{"compound": "Ti-Ta-Al compound TiTaAl4", "space_group": "Amm2, orthorhombic", "system": "(010) slab, 5.8 Å thick film", "method": "LDA", "work function Φ [eV]": 4.51}
{"compound": "RuIr6", "space_group": "C2/m", "system": "neutral Ir vacancy (next to 9 Ir and 3 Ru), 28-atom cell", "method": "PBEsol", "average nearest-neighbor outward relaxation at the defect site [Å]": -0.026, "largest host-atom relaxation distance [Å]": 0.037}
{"compound": "scandium indium nitride ScInN2", "space_group": "Pmm2, orthorhombic", "method": "SevenNet-l3i5 (machine-learned potential)", "G_VRH [GPa]": 92.24, "polycrystalline Young's modulus (Hill) [GPa]": 236.4, "isotropic Poisson ratio (VRH)": 0.282, "polycrystalline longitudinal elastic wave velocity vl [km s⁻¹]": 6.933, "shear sound speed (polycrystalline) [km s⁻¹]": 3.822, "Debye temperature from elastic constants [K]": 548.7}
{"compound": "tin silicide SnSi7", "space_group": "P-43m, cubic", "system": "carbon substitutional on silicon (next to 3 Si and 1 Sn), substitution level 1/28", "method": "BLYP", "remark": "doubtful: it includes the strain energy of another functional's geometry", "substitution energy [eV]": 1.48}
{"compound": "MoWSe3Te", "system": "sheet", "method": "PBE", "remark": "doubtful", "ionization potential (IP) [eV]": 4.90}
{"compound": "MoP (molybdenum monophosphide)", "system": "slab model of the (11-20) surface, approximately 10 Å thick, with N on the outermost P sites", "method": "PBEsol", "work function Φ [eV]": 4.08}
{"compound": "vanadium tin oxide VSnO4", "space_group": "I41md, tetragonal", "method": "PW91", "remark": "doubtful: it includes the strain energy of another functional's geometry", "ΔE_mix vs. P42/mnm VO2 and P42/mnm SnO2 [meV atom⁻¹]": 65.60}
{"compound": "W-Co-Al compound WCoAl", "space_group": "P3112, trigonal", "system": "(0001) slab, 10.7 Å thick film", "method": "LDA", "work function Φ [eV]": 4.77}
{"compound": "Al3InPAs3", "space_group": "Pm, monoclinic", "system": "neutral phosphorus self-interstitial, 32 atoms per supercell", "method": "r²SCAN", "maximum local spin moment [Bohr magnetons]": 0.141}
{"compound": "thallium arsenide TlAs", "space_group": "F-43m, cubic", "system": "(110) slab, 6.7 Å thick film", "method": "PBE", "ionization potential (IP) [eV]": 4.68}
{"compound": "Cd2Sn2GeO8", "space_group": "P-1, triclinic", "system": "antimony substitutional on tin, substitution level 1/4", "method": "PBEsol", "remark": "doubtful: it relaxed to a cell whose proportions differ from the given one's by over 8%", "calculated largest energy gap near the Fermi level [eV]": 0.556, "calculated gap between the highest occupied and lowest unoccupied levels [eV]": 0.000}
{"compound": "KO3Br(11-20) surface", "space_group": "R3m, rhombohedral", "system": "9.1 Å thick film", "method": "PBE", "ionization potential (IP) [eV]": 6.56}
{"compound": "InGa3Se3S", "space_group": "P3m1, trigonal", "system": "cadmium substitutional on gallium (site 1 of 3), x_Cd = 16.7%", "method": "r2SCANh+D4", "calculated largest energy gap near the Fermi level [eV]": 0.539, "calculated gap between the highest occupied and lowest unoccupied levels [eV]": 0.000}
{"compound": "copper chromium fluoride CuCrF4", "space_group": "Cmmm, orthorhombic", "method": "SevenNet-l3i5 (machine-learned potential)", "wavenumber of the lowest-lying optical phonon at the Brillouin zone centre (negative if imaginary) [cm⁻¹]": 59.75}
{"compound": "CaTiB4C4", "space_group": "P4/m, tetragonal", "method": "PBEsol", "electronic density of states near the Fermi level (within about 0.4 eV) [states/eV per atom]": 0.158}
{"compound": "wurtzite indium monoarsenide(11-20) surface", "system": "4.4 Å thick film", "method": "PBE", "calculated band gap [eV]": 1.80, "observed": "InAs (wurtzite, P63mc): band gap 0.48 eV (nanostructure, 10 K, polarized photocurrent spectroscopy)"}